First-principles data

r2SCAN+rVV10 shifted to the HSE06 gap predicts that NaAg₂AcCl₆ in #146 has a static refractive index n(0) of 1.80, a high-frequency dielectric constant of 3.24, a refractive index at a wavelength of 589 nm of 1.83, an optical anisotropy Δn in the long-wavelength limit of 0.005, a birefringence Δn at 589 nm of 0.004 and an Abbe's number of 36. r2SCAN+rVV10 shifted to the HSE06 gap gives KBiCl6 in P1 a static refractive index n(0) of 2.02, a high-frequency dielectric constant of 4.09, a refractive index at a wavelength of 589 nm of 2.14, an optical anisotropy Δn in the long-wavelength limit of 0.537, a birefringence Δn at 589 nm of 0.705 and an Abbe's number of 9.8. r2SCAN+rVV10 shifted to the HSE06 gap predicts that C₆H₁₂N₂O₈S₃Zn in #4 has a static refractive index n(0) of 1.80, a high-frequency dielectric constant of 3.25, a refractive index at a wavelength of 589 nm of 1.84, an optical anisotropy Δn in the long-wavelength limit of 0.230, a birefringence Δn at 589 nm of 0.267 and an Abbe's number of 24. r2SCAN+rVV10 shifted to the HSE06 gap gives Rb₂NaIrBr₆ in #164 a static refractive index n(0) of 1.86, a high-frequency dielectric constant of 3.46, a refractive index at a wavelength of 589 nm of 1.91, an optical anisotropy Δn in the long-wavelength limit of 0.020, a birefringence Δn at 589 nm of 0.025 and an Abbe's number of 21. r2SCAN+rVV10 shifted to the HSE06 gap predicts that SbS₂ in #12 has a static refractive index n(0) of 3.43, a high-frequency dielectric constant of 11.7, a refractive index at a wavelength of 589 nm of 3.98, an optical anisotropy Δn in the long-wavelength limit of 0.581, a birefringence Δn at 589 nm of 0.897 and a threshold energy for direct absorption of 1 per micrometer of 1.40 eV. r2SCAN shifted to the HSE06 gap with spin–orbit coupling predicts that trigonal SbI₃ has a static refractive index n(0) of 2.84, a high-frequency dielectric constant of 8.05, a refractive index at a wavelength of 589 nm of 3.56, an optical anisotropy Δn in the long-wavelength limit of 0.107, a birefringence Δn at 589 nm of 0.374 and a threshold energy for direct absorption of 1 per micrometer of 2.27 eV. In experiments on it, the refractive index is 2.78 (at 589 nm, 298 K), the electronic permittivity is 4.4 (along c) and the size of the birefringence is 0.46 (single crystal, at 700 nm, 295 K, uniaxial negative). r2SCAN+U shifted to the HSE06 gap gives CeGdAl₂O₆ in #44 a static refractive index n(0) of 1.96, a high-frequency dielectric constant of 3.83, a refractive index at a wavelength of 589 nm of 1.98, an optical anisotropy Δn in the long-wavelength limit of 0.033, a birefringence Δn at 589 nm of 0.034 and an Abbe's number of 53. r2SCAN shifted to the HSE06 gap predicts that SrYCu₂O₅ in #123 has a static refractive index n(0) of 2.95, a high-frequency dielectric constant of 8.71, a refractive index at a wavelength of 589 nm of 5.03, an optical anisotropy Δn in the long-wavelength limit of 0.052, a birefringence Δn at 589 nm of 1.832 and a threshold energy for direct absorption of 1 per micrometer of 1.73 eV.